Calculated properties

When CuInSnS4 in Imma is calculated with DFT-r2SCAN, the average volume per atom is 20.8 Å³/atom.
We ran DFT-r2SCAN on CuMnPt₂ in #123 and found that its average volume per atom is 14.1 Å³/atom.
When Hf₃NRe₃ in #227 is calculated with DFT-r2SCAN, the average volume per atom is 16.0 Å³/atom.
We ran DFT-r2SCAN on Ba₂S₄Sn in #14 and found that its average volume per atom is 29.4 Å³/atom. Measurements on Ba2S4Sn (Pna21) find a volume of 29.54 Å³/atom (diffraction).
We ran DFT-r2SCAN on AlCuLiMg in #8 and found that its average volume per atom is 15.7 Å³/atom.
When NTeU in #129 is calculated with DFT-r2SCAN, the average volume per atom is 21.9 Å³/atom. When it is measured, the volume is 19.16 Å³/atom (diffraction).
We ran DFT-r2SCAN on As₄Cd₂GeSi in #121 and found that its average volume per atom is 24.7 Å³/atom.
We ran r2SCAN+D4 on Hf₃Lu₈Se₁₈ in #8 and found that its average volume per atom is 26.4 Å³/atom.
We ran r2SCAN+U+rVV10 on Mn2O2(TeO3) in P-1 and found that its average volume per atom is 13.1 Å³/atom.
We ran r2SCAN+rVV10 on BrMg₃NOSe₃Y₂ in #11 and found that its average volume per atom is 19.5 Å³/atom.
We ran r2SCAN+U on GeNiO₄Zn in #74 and found that its average volume per atom is 10.2 Å³/atom.
When FePrSi in #129 is calculated with DFT-r2SCAN, the average volume per atom is 20.1 Å³/atom.
We ran DFT-r2SCAN on B₈Nb₇Ru₆ in #6 and found that its average volume per atom is 11.8 Å³/atom.
When Ba₅O₁₀Ru₂ in #194 is calculated with DFT-r2SCAN, the average volume per atom is 16.2 Å³/atom. In experiments on it, the volume is 16.32 Å³/atom (293 K, diffraction).
We ran r2SCAN+rVV10 on Cs3AlP2 in C2/m and found that its average volume per atom is 38.0 Å³/atom. Experimentally, Cs3AlP2 (P21/c) has a volume of 37.80 Å³/atom (diffraction).
We ran DFT-r2SCAN on Ga₃Pa in #194 and found that its average volume per atom is 19.0 Å³/atom.